Computed values

* tetragonal Ba2O3 (space group I4_1/amd): HSEsol V/N 18 Å^3/atom
* Pt7IrO15F (space group R3), (01-12) surface: r²SCAN surface energy per unit area 1.6 J/m²
* monoclinic In16Se7S16F(210) surface (space group Pm): r²SCAN (remark: perhaps lowered by a distortion) surface energy per unit area 0.4 J/m²
* BaSr2BiI2Br (space group P4/mmm): r²SCAN net spin moment 0.0 Bohr magnetons per atom
* monoclinic NaSi6N4 (space group Cc): HSE06 calculated minimum direct band gap 2.56 eV
* tetragonal strontium tin fluoride (SrSnF4) (space group P4/nmm): r2SCAN+rVV10 formation energy -3.4 eV/atom
* tetragonal Ba-Au-Ga compound BaAu3Ga4 (space group P4/mmm): r²SCAN ρ 9.73 g/cm^3, E_hull (compound itself excluded from the hull) -4 meV per atom, cohesion energy 3.44 eV/atom, DOS at the Fermi level 0.36 per eV per atom
* orthorhombic calcium ruthenium oxide (CaRuO4) (space group Pbcn): r²SCAN formation energy -1.8 eV/atom
* hexagonal ZnW3C2N2 (space group P6_3/mmc): r²SCAN net spin moment 0.0 Bohr magnetons per atom
* rhombohedral magnesium technetium silicide (MgTcSi62) (space group R3m): r2SCANh ρ 2.43 g/cm^3, E_hull (compound itself excluded from the hull) 87 meV per atom
* Na3Ba2Ir6B6 (space group I4/mmm): r2SCAN+rVV10 compression modulus 52 GPa
* trigonal MoWMgN4H2(0001) surface (space group P3m1): HSE06, as a correction to r2SCAN+rVV10 ionization energy of the lowest-energy surface (HSE06) 2.10 eV, HSE06 electron affinity 0.69 eV
* tetragonal barium niobium oxide (BaNb2O3) (space group I4/mmm): r²SCAN formation energy -2.4 eV/atom
* NiP (space group Cmc21): r²SCAN ρ 6.09 g/cm^3, E_hull (compound itself excluded from the hull) 45 meV per atom, cohesion energy 4.45 eV/atom, DOS at the Fermi level 0.37 per eV per atom
* orthorhombic rubidium palladium sulfide (Rb2Pd3S4) (space group Fmmm), sulfur-site vacancy (V_S): the study of a defect in HSE06 (with r2SCAN's lattice and size correction) HSE06 donor charge transition level below the conduction band minimum 1.77 eV, defect acceptor ionization energy EA − EV calculated with HSE06 2.02 eV, ionisation energy of the defect's deepest level with respect to the nearer band edge (HSE06) 0.49 eV
* orthorhombic barium lanthanum copper telluride (BaLaCuTe3) (space group Pnma): r²SCAN V/N 34 Å^3/atom; vs experiment: volume 32.60 Å³/atom (diffraction)
* ZnSiAs2 (space group P-42c): an optimally tuned hybrid with spin-orbit coupling calculated band gap 0.9 eV; vs experiment: ZnSiAs2 (chalcopyrite, I-42d): band gap 1.7 eV (298 K)
* orthorhombic Sr23O26 (space group Pmmm): r²SCAN compression modulus 81 GPa
* trigonal ordered GeTe0.25Se0.75(0001) surface (space group P3m1): r²SCAN surface energy per unit area 0.0 J/m²
* tetragonal lutetium platinum silicide (LuPt5Si) (space group P4/mmm), (113) surface plane: r²SCAN work function φ 5.0 eV
* monoclinic Y8As9S7 (space group Pm): r²SCAN net spin moment 0.0 Bohr magnetons per atom
* triclinic Sn16MoGe15Si31As (space group P1): r²SCAN V/N 24 Å^3/atom
* epsilon-indium monoselenide (space group P-6m2): rev-vdW-DF2 ρ 5.39 g/cm^3, E_hull (compound itself excluded from the hull) -19 meV per atom; vs experiment: InSe (rhombohedral, R3m): density 5.59 g/cm³
* triclinic HfY13Ge7Se7(120) surface (space group P-1): r²SCAN r2SCAN E_ads(H2, molecular) -0.21 eV
* hexagonal nickel platinum arsenide (Ni2Pt2As5) (space group P-6m2), (0001) surface plane, no spin: r²SCAN work function φ 4.9 eV
* orthorhombic barium cadmium selenide (BaCdSe2) (space group Pnma): r2SCAN+rVV10 V/N 30 Å^3/atom
* Mg11Zn4TiS16 (space group Fmm2), (012) surface: r²SCAN surface energy per unit area 0.6 J/m²
* Cu4ZnAl (space group Amm2): r²SCAN V/N 12 Å^3/atom
* monoclinic nickel diphosphide, compare: structure: PBEsol against the same structure relaxed again relative energy ΔE_PBEsol referenced to the lower-energy structure reported for the trial 56 meV per atom
* monoclinic GaBeZnPN4(010) surface (space group Pc): r²SCAN surface energy per unit area 1.6 J/m²
* tetragonal mercury aluminum telluride (HgAl2Te4) (space group I-42m), carriers: holes: HSE06 with spin-orbit coupling where it matters, at 300 K HSE06 hole DOS mass 0.38 mₑ
* monoclinic cadmium aluminum oxide (Cd2Al2O5) (space group Cc): r²SCAN calculated minimum direct band gap 1.93 eV